Computed values

Q: What does SevenNet-0 (machine-learned potential) give for Pd2Co2Ni2Si3 (Amm2)?
A: The bulk modulus B_0 is 195 GPa.

Q: What does HSE06 hybrid DFT give for GaHf2C (R-3m)?
A: The DOS within ~0.4 eV of E_F is 0.237 states/eV per atom.

Q: What does vdW-DF-C09 give for CuCr3TiTe8 (R3m) (remark: doubtful: it includes the strain energy of another functional's geometry)?
A: The formation enthalpy is -0.2 eV/atom.

Q: What does HSE06 hybrid DFT give for a Cd atom occupying a Cu lattice site (Cd_Cu) (site 1 of 2) in Cu3PSe4 (Pmn2_1) (1-in-12 replacement) (remark: doubtful)?
A: The theoretical max. energy gap near E_F is 0.724 eV.
In the lab, undoped Cu3PSe4 (Pmn21) shows a band gap of 1.35 eV (optical band gap).

Q: What does HSE06 hybrid DFT give for the Hf5Se4(110) surface (I4/m) (film 14.6 angstroms in thickness)?
A: The vacuum work function is 3.4 eV.

Q: What does HSE06 hybrid DFT give for a neutral Te-on-Cd antisite (Te_Cd) (site 2 of 2) in Zn5Cd2BeTe8 (R3m) (supercell of 48 atoms)?
A: The theoretical max. energy gap near E_F is 0.820 eV, the theoretical energy of the lowest unoccupied state relative to the highest occupied state is 0.820 eV, the total spin moment m_s of the cell is 2 Bohr magnetons and the maximum local spin moment is 0.689 Bohr magnetons.

Task: estimate the SCAN+rVV10 result for a neutral Pt-on-Ir antisite (Pt_Ir) (site 3 of 3) in PtIr5Mo2 (Amm2) (32-atom supercell, referenced to the pure elements) (remark: doubtful: it includes the strain energy of another functional's geometry).
Answer: ΔE_f 0.1 eV

Q: What does r2SCAN meta-GGA give for a neutral vacancy on the Ru sublattice (v_Ru) (14-fold site) in Ru3MoV2 (P4/mmm) (supercell of 24 atoms)?
A: The DOS within ~0.4 eV of E_F is 0.898 states/eV per atom.

Q: What does HSE06+D3(BJ) give for CuNi2TeS5 (Cm)?
A: The formation enthalpy is -0.2 eV/atom.

Q: What does HSE06 hybrid DFT give for the neutral O interstitial (O_i) in Zn6S3Se2Te (P3m1) (supercell of 36 atoms)?
A: The theoretical max. energy gap near E_F is 1.524 eV and the theoretical energy of the lowest unoccupied state relative to the highest occupied state is 1.524 eV.

Task: estimate the rVV10 result for a sheet of MoReS3Se (P2/m) (4 layers).
Answer: DOS within ~0.2 eV of E_F 0.519 states/eV per atom

Q: What does HSE06 hybrid DFT give for the ZnLi2GeO4(010) surface (Pmn2_1) (film 11.0 angstroms in thickness)?
A: The theoretical min. direct gap is 5.146 eV.

Q: What does DFT (PBEsol) give for the ZnSnSbBi(11-20) surface (R3m) (film 6.8 angstroms in thickness)?
A: The surface energy per unit area is 0.4 J m-2.

Q: What does HSE06 hybrid DFT give for InCu2LaO4 (P-3m1)?
A: The theoretical min. direct gap is 2.377 eV.

Q: What does MACE-MPA-0 (machine-learned potential) give for the (100) surface of TaNbC2 (P4/nmm) (6.3 Å film)?
A: The surface energy per unit area is 2.6 J m-2.

Q: What does r2SCAN meta-GGA give for the Cd2Gd(11-20) surface (P6/mmm) (film 7.4 angstroms in thickness)?
A: The surface energy per unit area is 1.1 J m-2.

Q: What does DFT (PBEsol) give for a (110) film of La5AgZn4 (about 8 Å thick, with Cu for the outermost Ag)?
A: The DOS within ~0.2 eV of E_F is 0.985 states/eV per atom.

Q: What does r2SCAN meta-GGA give for Cd2SiGeO6 (R3)?
A: The effective mass of electrons is 0.26 m0.

Q: What does r2SCAN meta-GGA give for Zn2CsBO3Cl2 (R32)?
A: The volume is 23 Å3/atom.

Task: estimate the DFT (PBEsol) result for the Mo4NbTi(010) surface (Cmmm) (film 14.3 angstroms in thickness).
Answer: vacuum work function 4.0 eV

Q: What does TM give for C substituting for N in Sc3N2 (R-3m) (1 in 14)?
A: The DOS within ~0.4 eV of E_F is 0.566 states/eV per atom.

Q: What does WC give for RuLiO3 (R-3c) (remark: doubtful: a missing or small moment may come from starting with too little spin, or none)?
A: The DOS within ~0.4 eV of E_F is 0.625 states/eV per atom.

Task: estimate the vdW-DF2 result for a (001) film of Ta5Mo2 (about 14 Å thick ({310} on the underlying cubic axes), with Hf for the outermost Ta).
Answer: vacuum work function 3.8 eV

Task: estimate the DFT (PBEsol) result for S substituting for As (site 1 of 2) in Ga5As3Se3 (Pmm2) (1 in 12).
Answer: theoretical energy of the lowest unoccupied state relative to the highest occupied state 0.000 eV and theoretical max. energy gap near E_F 0.243 eV
Experimentally, undoped Ga2.5As1.5Se1.5 (alloy, sphalerite, F-43m) has a band gap of 1.6 eV (conductivity and Hall vs temperature).